Compound	Space group	Functional	Average volume per atom [A^3/atom]	measured
hcp Mg	P63/mmc	PBE+D3	21.7	volume = 23.79 Å³/atom (diffraction)
tetragonal holmium vanadate	I41/amd	PBE+U	13.5	volume = 12.98 Å³/atom (diffraction)